{"compound": "Ti4CoGa3", "space_group": "#123", "method": "RPA@PBEsol", "remark": "doubtful: it includes the strain energy of another functional's geometry", "E_f [eV atom⁻¹]": -0.4}
{"compound": "K2PbCd2Te4", "space_group": "#12", "method": "r2SCAN meta-GGA", "E_f [eV atom⁻¹]": -0.8}
{"compound": "Sr3PtAl2InGe2", "space_group": "Amm2", "method": "PET-OMAD-S (machine-learned potential)", "E_f [eV atom⁻¹]": -0.6}
{"compound": "Y4Ta2O11", "space_group": "#2", "method": "r2SCAN meta-GGA", "E_f [eV atom⁻¹]": -3.7}
{"compound": "BaScSiF", "space_group": "P4/nmm", "method": "r2SCAN meta-GGA", "E_f [eV atom⁻¹]": -1.9}
{"compound": "In2PbZnCl6", "space_group": "#148", "method": "MS2", "remark": "doubtful: it includes the strain energy of another functional's geometry", "E_f [eV atom⁻¹]": -1.0}
{"compound": "Al2TeS", "space_group": "#123", "method": "MACE-MPA-0 (machine-learned potential)", "E_f [eV atom⁻¹]": -0.3}
{"compound": "CdScAlS2Te2", "space_group": "#5", "method": "AM05", "remark": "doubtful: it includes the strain energy of another functional's geometry", "E_f [eV atom⁻¹]": -0.8}
{"compound": "ZrVNbSb", "space_group": "I4/mmm", "method": "HSE06 hybrid DFT", "E_f [eV atom⁻¹]": -0.2}
{"compound": "Sn2SSe", "space_group": "#115", "method": "r2SCAN meta-GGA", "E_f [eV atom⁻¹]": -0.1}
{"compound": "La2Rh", "space_group": "R-3m", "method": "N12", "E_f [eV atom⁻¹]": -0.5}
{"compound": "Au2InSn", "space_group": "#123", "method": "DFT-LDA", "E_f [eV atom⁻¹]": -0.1}
{"compound": "NbMoCo8Al2", "space_group": "#156", "method": "HSE06 hybrid DFT", "remark": "doubtful", "E_f [eV atom⁻¹]": -0.1}
{"compound": "V3O", "space_group": "I-42m", "method": "HSE06 hybrid DFT", "remark": "doubtful: it includes the strain energy of another functional's geometry", "E_f [eV atom⁻¹]": -0.6}
{"compound": "C16H10CdN4S4", "space_group": "#5", "method": "DFT-LDA", "remark": "doubtful: it includes the strain energy of another functional's geometry", "E_f [eV atom⁻¹]": 0.0}
{"compound": "Mn3GaVSe8", "space_group": "R3m", "method": "DFT (PBEsol)", "remark": "doubtful", "E_f [eV atom⁻¹]": -0.5}
{"compound": "MgPbSn2Se4", "space_group": "P2/m", "method": "MACE-MPA-0 (machine-learned potential)", "E_f [eV atom⁻¹]": -0.6}
{"compound": "Rb3ClBr2", "space_group": "#164", "method": "SCAN+rVV10", "E_f [eV atom⁻¹]": -2.2}
{"compound": "InAl2PSb2", "space_group": "#8", "method": "DFT (PBEsol)", "E_f [eV atom⁻¹]": -0.2}
{"compound": "HfIrAu", "space_group": "#63", "method": "DFT (PBEsol)", "E_f [eV atom⁻¹]": -0.6}
{"compound": "SiSe2", "space_group": "#164", "observed": "SiSe2 (phase not stated): formation enthalpy -177.6 kJ/mol, or -0.6136 eV/atom (single crystal, 298.15 K, fluorine combustion calorimetry)", "method": "SevenNet-0 (machine-learned potential)", "remark": "doubtful: it includes the strain energy of another functional's geometry", "E_f [eV atom⁻¹]": -0.3}
{"compound": "Fr2NaLiSe2", "space_group": "#115", "method": "HSE06 hybrid DFT", "E_f [eV atom⁻¹]": -1.2}
{"compound": "Rh2Pt7", "space_group": "Fmmm", "method": "r2SCAN meta-GGA", "E_f [eV atom⁻¹]": 0.0}
{"compound": "MnFe2Si", "space_group": "#131", "method": "r2SCAN meta-GGA", "E_f [eV atom⁻¹]": -0.1}
{"compound": "Pb3MgSe4", "space_group": "#139", "method": "vdW-DF-cx", "remark": "doubtful: it includes the strain energy of another functional's geometry", "E_f [eV atom⁻¹]": -0.8}
{"compound": "Ca2LaAg2In7", "space_group": "#166", "method": "DFT (PBEsol)", "E_f [eV atom⁻¹]": -0.4}
{"compound": "Pt2Ni3Sn4", "space_group": "#156", "method": "r2SCAN+rVV10", "E_f [eV atom⁻¹]": -0.4}
{"compound": "Au2AgPd2Zn2", "space_group": "#12", "method": "HSE06 hybrid DFT", "E_f [eV atom⁻¹]": -0.3}
{"compound": "Mg2Cd2S3Se", "space_group": "Cmm2", "method": "r2SCAN meta-GGA", "E_f [eV atom⁻¹]": -1.2}
{"compound": "MoSeTe", "space_group": "#164", "method": "HSE06+D3(BJ)", "remark": "doubtful: it includes the strain energy of another functional's geometry", "E_f [eV atom⁻¹]": -0.5}
{"compound": "CrCo3Te4", "space_group": "#215", "method": "DFT-LDA", "remark": "doubtful: it includes the strain energy of another functional's geometry", "E_f [eV atom⁻¹]": 0.0}
{"compound": "Zr2Al3", "space_group": "Cmcm", "observed": "Zr2Al3 (orthorhombic Zr2Al3 type (oF40), Fdd2): formation enthalpy -298 kJ/mol (298 K, solution calorimetry in liquid Al)", "method": "optB86b-vdW", "remark": "doubtful: it includes the strain energy of another functional's geometry", "E_f [eV atom⁻¹]": -0.5}